CsCl-type CsBr in Pm-3m by evGW0@r2SCAN → calculated band gap 7.30 eV; vs expt.: band gap 7.3 eV (CsCl type, mostly low-temperature values)
O3PbRu in No. 62, at 6 GPa by PBEsol → density of states within about 0.4 eV of the Fermi level 0.704 states/eV per atom
VMo3B4 in P-1 by PET-OMAD-S (machine-learned potential) → bulk modulus 280 GPa
Ba2GaNbO6 in No. 123, uniaxially strained by -2.4% along [100], zero transverse strain by MACE-MPA-0 (machine-learned potential) → lowest optical phonon at the zone centre (negative if imaginary) -84.97 cm⁻¹
AlIr6Mg5 in No. 71 by MACE-MPA-0 (machine-learned potential) → shear modulus (Hill average) 78.93 GPa, Young's modulus (Hill average) 203.3 GPa, Poisson's ratio (Hill average) 0.288, longitudinal speed of sound in a polycrystal 4.692 km/s, transverse speed of sound in a polycrystal 2.560 km/s, elastic Debye temperature 345.0 K
CrFe5Zn2 in No. 139 by PET-OMat-S (machine-learned potential) → shear modulus (Hill average) 52.30 GPa, Young's modulus (Hill average) 133.1 GPa, elastic constant C11 135.1 GPa, elastic constant C12 102.0 GPa, elastic constant C13 76.77 GPa, elastic constant C33 111.8 GPa
Pb4SSeTe2 in No. 5 by PBEsol (remark: doubtful: the gap is so narrow that the bands may be inverted) → electron effective mass 0.14 electron masses
CuNb4RhW2 in No. 166 by HSE06 → formation energy -0.04 eV per atom
Cd3SbBr3 in Pm by r2SCAN+D3(BJ) → hole mass (harmonic mean over directions) 0.252 m_e
Cu3Se2Tl in No. 12 by r2SCAN → volume 19.7 Å³ per atom
CrRbSe2 in No. 166 by WC → magnetic moment 0.75 μB per atom
AgAu5In4Sb4 in No. 2, under biaxial strain of +1.5% in the (100) plane by MACE-MPA-0 (machine-learned potential) → energy relative to the unstrained cell 2.025 meV/atom, mean in-plane stress, positive in tension 0.859 GPa
Mg2AsN3 in Cmc21, +1.12% shear strain between [100] and [001] by DD-r2SCANH → onset of strong absorption (10 per μm) 6.005 eV, reflectance at 589 nm 11.34 %, refractive index at 589 nm 2.015, extinction coefficient at 589 nm 0.000, refractive index at 193 nm 2.702, extinction coefficient at 193 nm 0.297
Ag2Cd3P4Zn2 in No. 164 by PET-OMat-S (machine-learned potential) → formation energy 0.08 eV per atom
P in No. 229 by vdW-DF2 → volume 17.7 Å³ per atom; vs expt.: P (Cmce): volume 19.03 Å³/atom (293 K, diffraction)
FeSi3Zr2 in No. 194 by PBEsol → density 6.237 g/cm³, mean distance to the nearest neighbour 2.550 Å, lattice constant a 5.079 Å, lattice constant c 7.686 Å, mean distance from the Si site to its 12 nearest neighbours 2.692 Å
AlCo7 in No. 225 by r2SCAN → magnetic moment 1.45 μB per atom
Ca6SSe4Te in No. 12 by r2SCAN → mean distance from the Ca site to its 6 nearest neighbours 2.993 Å
Hf3Ni4V in No. 123 by LDA (remark: doubtful) → lowest optical phonon at the zone centre (negative if imaginary) 48.71 cm⁻¹
Pd2CuIn in P4/mmm, -1% biaxial strain in the (110) plane by r2SCAN → volume 15.1 Å³ per atom
MoS2Se2Ti in No. 156, uniaxial [11-20] strain of -1.5% by r2SCAN+D3(BJ) → volume 19.6 Å³ per atom
ReTa8 in No. 139 by PET-OMat-S (machine-learned potential) → lowest optical phonon at the zone centre (negative if imaginary) 75.53 cm⁻¹
C16H4F6N2S2 in P-1 by rVV10 (remark: doubtful) → hole mass (harmonic mean over directions) 5.980 m_e
FNa3Te in No. 221, under biaxial strain of +1.5% in the (001) plane by PET-MAD-S 1.6+D3(BJ) (machine-learned potential) → volume 19.8 Å³ per atom